Crystal	Symmetry	Case	Theory	Mean atomic volume [Å³ per atom]	expt.
ordered AgIn₀.₅Ga₀.₅Te₂	Ama2	-	PET-OMAD-S (machine-learned potential)	31.9	-
ordered Mg₀.₂₅Hg₀.₂₅Zn₀.₅S	P3m1	-	PBE	22.5	-
δ-titanium nitride	-	-	LDA	9.1	volume 9.49 Å³/atom (diffraction)
ordered Si₀.₅Ge₀.₁₂₅Sn₀.₃₇₅	Cm	-	r2SCAN	25.5	-
Mn3 Sn1	P6₃/mmc	NSP calculation	LAK	13.6	-
Pb3 S2 Se1	Immm	under uniaxial strain of +0.75% in the [100] direction	PBEsol	26.7	-
Na₂ZnSiO₄ (sodium zinc orthosilicate)	Pc	biaxial ε∥ = -1.2%, (001) plane	r2SCAN	12.3	unstrained Na2ZnSiO4 (Pc): volume 12.51 Å³/atom (diffraction)
Al3 Ba3 Ge2 Si1	R32	-	PBE	28.5	-
CsCl-type nickel monosilicide	-	-	PBE	11.4	NiSi (Pnma): volume 12.10 Å³/atom (diffraction)
moissanite-6H (silicon carbide)	-	biaxial ε∥ = +2.4%, (112̄0) plane	GFN1-xTB (tight binding)	11.7	unstrained SiC (6-layer polytype, P63mc): volume 10.36 Å³/atom (diffraction)
Co3 I1 N1 Sn2	R3m	-	PBEsol	15.5	-
VC (vanadium carbide)	P6₃/mmc	-	rev-vdW-DF2	10.5	VC (Fm-3m): volume 9.14 Å³/atom (diffraction)
C2 Nb1 V1	P4/mmm	-	r2SCAN	10.4	-
TaO₂Br (tantalum dioxybromide)	P4/mmm	-	PBE	20.1	-
Cd1 Mg2 O6 Zn3	Cm	under uniaxial strain of -3% in the [010] direction	SevenNet-0+D3(BJ) (machine-learned potential)	12.6	-
ordered LiInSe₀.₅S₁.₅	C2	-	r2SCAN	23.7	-
ordered Na₀.₅Li₀.₅Te₀.₂₅Se₀.₇₅	P3m1	-	MACE-MPA-0+D3(BJ) (machine-learned potential)	22.6	-
ordered Cd₀.₅Zn₀.₅Ga₂O₄	F4̄3m	biaxial ε∥ = -1.2%, (110) plane	GFN1-xTB (tight binding)	11.7	-
SnWS4	Imma	+1.5% biaxial strain in the (001) plane	PET-OMAD-S (machine-learned potential)	22.6	-
Ba2 Cu3 O8 Y1	P4/mmm	biaxial ε∥ = -3%, (001) plane	SevenNet-l3i5 (machine-learned potential)	12.4	-
W8CoPtSi2	P422	-	SevenNet-0 (machine-learned potential)	14.9	-
Al1 Ga2 N1 Sb2	I4̄m2	biaxial ε∥ = +2%, (110) plane	PET-MAD-S 1.6 (machine-learned potential)	22.5	-
As1 Ge1 I2 K1	P6̄m2	external pressure of 1.5 GPa	PBEsol	33.4	-
La1 Zn2	P6/mmm	external pressure of 3 GPa	PBEsol	20.4	La1 Zn2 (Imma) at ambient pressure: volume 23.00 Å³/atom (diffraction)